DFT results

formula & symmetry & functional & volume [Å³ per atom] & measured \\
\hline
Pd$_{3}$Pb$_{2}$As & Cmc2$_{1}$ & r2SCAN & 20 & volume 19.69 Å³/atom (diffraction) \\
americium triiodide & Cmcm & r2SCAN+rVV10 & 37 & - \\
CaSn$_{2}$I$_{6}$ & R$\bar{3}$m & r2SCAN+rVV10 & 41 & - \\
TlYMgCl$_{6}$ & P$\bar{3}$1c & r2SCAN+rVV10 & 29 & - \\
Tl$_{3}$TiSb$_{3}$S$_{8}$ & R$\bar{3}$m & r2SCAN+rVV10 & 26 & - \\
Ba6CmO8 & Fm-3m & r2SCAN & 22 & - \\
LaMg$_{3}$Ni & P2$_{1}$/m & r2SCAN & 23 & - \\
dicobalt boride & Fddd & r2SCAN & 9 & Co2B (I4/mcm): volume 8.85 Å³/atom (diffraction) \\
TiTaB$_{4}$ & Immm & r2SCAN & 9 & - \\
Hf$_{2}$WZn & P4/mmm & r2SCAN & 18 & - \\
BaMgPdGa & R3m & r2SCAN & 27 & - \\
Cu$_{3}$SeCl$_{2}$ & Cc & r2SCAN & 20 & - \\
C$_{10}$H$_{16}$BrN$_{3}$ & Cc & r2SCAN+rVV10 & 10 & - \\
Zr$_{2}$Pt$_{3}$Au$_{3}$ & R32 & r2SCAN & 18 & - \\
monoclinic MnPtPaO6 & C2/c & r2SCAN & 12 & - \\
CaAu$_{6}$Zn & P4/mmm & r2SCAN & 20 & - \\